Simulation summary

At the HSE06@PBE level, Ge5SiN8 (R-3m) (+3% biaxial strain in the (0001) plane, other dimensions held) shows a calculated lowest direct bandgap of 2.842 eV.
According to GGA-PBEsol, hexagonal SiP2O7 (P6_3/m) has a calculated lowest direct bandgap of 6.000 eV.
At the HSE level, tetragonal PbTiO3 (P4mm) shows a calculated lowest direct bandgap of 3.566 eV.
At the HSE level, Zn5S4Te (R3m) shows a calculated lowest direct bandgap of 1.159 eV.
Measurements on BN (hexagonal (h-BN), P63/mmc) find a smallest direct gap of 6.45 eV (film, doped, 300 K, photocurrent excitation spectroscopy). According to GW (G0W0 from PBE), w-BN (P63mc) (-3% biaxial strain in the (10-10) plane) has a calculated lowest direct bandgap of 9.849 eV.
At the HSE06+D3(BJ)-ATM level, monoclinic Al4SnO8 (C2/m) (under biaxial strain of +1.5% in the (001) plane) shows a calculated lowest direct bandgap of 5.337 eV.
According to GGA-PBE, tetragonal Ag2ZnSnS4 (I-42m) (applied [110]–[001] shear of +5.4%) has a calculated lowest direct bandgap of 0.179 eV.
At the WC level, tetragonal Si2SnGe (P-4m2) (remark: doubtful: the gap is so narrow that the bands may be crossed or inverted) shows a calculated lowest direct bandgap of 0.174 eV.
At the GGA-PBE level, rhombohedral Ge3Si3N8 (R3) (under biaxial strain of +2% in the (10-10) plane) shows a calculated lowest direct bandgap of 2.768 eV.
According to HSE06@PBE, tetragonal SnGeS2 (P4/nmm) has a calculated lowest direct bandgap of 0.644 eV.
According to B3PW91, B2NP (P3m1) has a calculated lowest direct bandgap of 2.405 eV.
According to r²SCAN, YAl3N4 (Cm) has a calculated lowest direct bandgap of 3.495 eV.
At the PBE+D3(BJ) level, trigonal MgZnTe2 (P3m1) (under biaxial strain of +0.8% in the (0001) plane) shows a calculated lowest direct bandgap of 1.329 eV.
In the lab, unstrained BaZr0.5Sn0.5O3 (alloy, Pm-3m) shows a band gap of 4.2 eV (UV-vis diffuse reflectance at room temperature). According to HSE06@PBE, Ba2ZrSnO6 (P4/mmm) (-2% uniaxial strain along [001]) has a calculated lowest direct bandgap of 4.530 eV.
In the lab, SrTiO3 (cubic perovskite, Pm-3m) at ambient pressure shows a smallest direct gap of 3.75 eV (Γ-Γ). According to PBE0, cubic SrTiO3 (under 6 GPa) has a calculated lowest direct bandgap of 4.417 eV.
According to HSE06@PBE, monoclinic GeSiN2O (Cm) (under biaxial strain of +1% in the (001) plane) has a calculated lowest direct bandgap of 5.017 eV.
At the GGA-PBEsol level, monoclinic SnSiO4 (P2) shows a calculated lowest direct bandgap of 2.158 eV.
Experiment gives Ga4PAs3 (alloy, F-43m) a band gap of 1.72 eV (film, photoluminescence). According to GW (G0W0 from PBE), rhombohedral Ga4PAs3 (R3m) has a calculated lowest direct bandgap of 1.625 eV.
In experiments on SrCu2O2 (I41/amd), the optical gap is 3.34 eV (at an unstated temperature, by spectroscopic ellipsometry, on a polycrystal). According to GGA-PBE, tetragonal SrCu2O2 (I4_1/amd) (under biaxial strain of -2% in the (110) plane) has a calculated lowest direct bandgap of 1.704 eV.
At the PBE+D3 level, orthorhombic SnGeN2 (Ima2) (under biaxial strain of +0.5% in the (001) plane) shows a calculated lowest direct bandgap of 1.589 eV.
As measured, BaCd2P2 (P-3m1) at ambient pressure has a band gap of 1.46 eV (powder, photoluminescence). According to HSE06@PBE, trigonal BaCd2P2 (P-3m1) (under 6 GPa) has a calculated lowest direct bandgap of 1.868 eV.
In the lab, unstrained AlP (zincblende, F-43m) shows a smallest direct gap of 3.62 eV (298 K). According to HSE06@PBE, zincblende AlP (F-43m) (under uniaxial strain of -1.5% in the [001] direction) has a calculated lowest direct bandgap of 4.133 eV.
At the HSE06@PBE level, trigonal MgCdS2 (P3m1) shows a calculated lowest direct bandgap of 2.833 eV.
In the lab, C (Fd-3m) shows a smallest direct gap of 7.06 eV (extrapolated to 0 K, by spectroscopic ellipsometry, on type IIa diamond, or 7.14 eV by another analysis of the spectra). At the PBE0@PBE level, cubic C (Fd-3m) (-1.5% [110] uniaxial strain, lateral dimensions fixed) shows a calculated lowest direct bandgap of 7.351 eV.
At the DFT-LDA level, rhombohedral MoAsBr (R3m) (under 0.5 GPa) shows a calculated lowest direct bandgap of 0.788 eV.
According to HSE06@PBE, BaSrZr2O6 (Amm2) (+3.38% shear strain between [100] and [010]) has a calculated lowest direct bandgap of 5.304 eV.
At the DFT-LDA level, Ge2Sc2Te5 (P-3m1) shows a calculated lowest direct bandgap of 0.661 eV.
According to DFT-LDA, GeSi5 (P3m1) has a calculated lowest direct bandgap of 1.386 eV.
As measured, Mo2Se3Te (alloy, P63/mmc) has an optical gap of 1.42 eV (1 layer, photoluminescence peak). At the GW (G0W0 from PBE) level, trigonal Mo2Se3Te (P3m1) (under biaxial strain of -1.6% in the (0001) plane) shows a calculated lowest direct bandgap of 1.507 eV.
When unstrained MoSe2 (P63/mmc) is measured, the smallest direct gap is 1.57 eV (300 K, A exciton transition energy, exciton binding not added). According to HSE06@PBE, 3R-MoSe2 (under biaxial strain of -1% in the (0001) plane) has a calculated lowest direct bandgap of 2.153 eV.
According to HSE06@PBE, trigonal Mg2SSe (P3m1) (under 4 GPa) has a calculated lowest direct bandgap of 4.007 eV.
At the GLLB-SC level, rhombohedral CdZnTe2 (R3m) shows a calculated lowest direct bandgap of 1.429 eV.